First-principles data

Within r²SCAN+rVV10, the In_{Ge} defect (site 2 of 3) in Ge₃BrI₅ in P3m1 (dopant: In, 8.33%) is found to have an a-axis lattice constant of 4.202 Å, a length of lattice vector c of 20.49 Å, an average of the 6 shortest interatomic distances from the doping site of 3.084 Å and a change in average atomic volume of 0.715 %.
Cd₃HgSTe₂Se in Cm was studied in r²SCAN, where its enthalpy of formation equals -0.54 eV atom⁻¹.
Within GFN1-xTB (tight binding), P substituting for S (site 3 of 6) in MoWS3Se in P3m1 (4.17% P) is found to have a computed energy of the lowest unoccupied state relative to the highest occupied state of 0.000 eV.
Within LDA, the (001) surface of rock salt zirconium nitride in Fm3̄m (9.2 Å thick film) is found to have a work function Φ of 2.35 eV. In experiments on ZrN (Fm-3m), the work function is 3.9 eV.
Within PBEsol, the (111) surface of antifluorite diberyllium boride (10.6 Å thick film) is found to have a work function Φ of 4.57 eV.
Within PBEsol+D3(BJ), the (100) surface of Ga₂NAs in Pmn2₁ (5.4 Å thick film) is found to have a VBM depth below vacuum of 5.24 eV.
Within HSE06, a neutral Sb vacancy in K2SbNbO6 in Pmm2 (40-atom cell) is found to have a computed energy of the lowest unoccupied state relative to the highest occupied state of 0.000 eV and a maximum local spin moment of 0.750 Bohr magnetons.
Within PBEsol, a substitutional vanadium impurity at the titanium site in strontium titanium manganese oxide (Sr₂TiMnO₆) in P4/mmm (substituted fraction x = 1/4) (remark: not the ground state) is found to have a substitutional energy of 1.26 eV.
The Cl_{O} defect (4-fold site) in Na₄SeSO₈ in F222 (substituted fraction x = 1/16) was studied in r²SCAN, where its computed largest eigenvalue gap in the neighborhood of the Fermi level equals 3.050 eV and its computed energy of the lowest unoccupied state relative to the highest occupied state equals 0.997 eV.
cesium palladium carbide (Cs₂PdC₂) in P3̄m1 was studied in PET-MAD-S 1.6 (machine-learned potential), where its mean atomic volume equals 29.4 Å³/atom. In the lab, it shows a volume of 29.02 Å³/atom (diffraction).
TaWSe4 in P-6m2 was studied in PBEsol, where its DOS within ~0.4 eV of EF equals 0.362 states/eV per atom.
Within rev-vdW-DF2, the (112̄0) surface of cadmium zinc telluride (Cd₂ZnTe₃) in P3m1 (9.2 Å thick film) is found to have a conduction band minimum below the vacuum level of 4.13 eV.
A (101) slab of Th₂Cu intermetallic (~9 Å thick, outermost Cu replaced by Au) was studied in r²SCAN, where its work function Φ equals 3.31 eV.
Within PBE, In₄AlP₃As₂ in P1 is found to have an a-axis lattice constant of 4.202 Å, a b of 7.297 Å, a length of lattice vector c of 9.403 Å, a mass per unit volume of 4.596 g/cm3, a mean distance to the closest neighbouring atom of 2.530 Å and a mean Al–neighbor distance (4 nearest neighbors) of 2.465 Å.
The (110) surface of IrSn₂ intermetallic in Fm3̄m (6.7 Å thick film) was studied in PET-OMAD-S (machine-learned potential), where its specific surface energy equals 0.98 J/m2.
The Bi_{Se} defect in Mo₂S₃Se in P3̄m1 (substituted fraction x = 1/6) was studied in r²SCAN+D3(BJ) (remark: doubtful: the moment doesn't fit the electron count, so bands are partly filled on this k-mesh), where its total spin magnetic moment of the cell equals 0.503 Bohr magnetons and its maximum local spin moment equals 0.084 Bohr magnetons.
The (112̄0) surface of strontium calcium oxide (SrCaO₂) in P6̄m2 (3.4 Å thick film) was studied in rigid-ion Morse (force field) (remark: doubtful: the cell's symmetry or starting geometry may have kept it from a lower structure), where its specific surface energy equals 1.15 J/m2.
The (112̄0) surface of Ga₂Al₃P₂As₃ in R3m (4.0 Å thick film) was studied in PBEsol, where its conduction band minimum below the vacuum level equals 3.80 eV.
Within PBEsol, the (010) surface of MgV2O6 in C2/m (5.2 Å film) is found to have a specific surface energy of 0.42 J/m2.
Ti₂CdPb intermetallic in Pmmm was studied in LDA, where its DOS within ~0.4 eV of EF equals 0.952 states/eV per atom.
Within MACE-MPA-0 (machine-learned potential), WGeSi in I4mm is found to have a bulk elastic modulus of 214 GPa.
Within rev-vdW-DF2, hafnium zirconium titanium selenide (HfZrTiSe₆) in R3 (remark: doubtful) is found to have a DOS within ~0.2 eV of EF of 0.109 states/eV per atom.
Within PW91, Pt₄Al₂P₃I₃ in P3m1 (remark: doubtful: it includes the strain energy of another functional's geometry) is found to have an enthalpy of formation of -0.31 eV atom⁻¹.
Within PBEsol, a freestanding sheet of In₂TeSe is found to have a conduction band minimum below the vacuum level of 3.67 eV.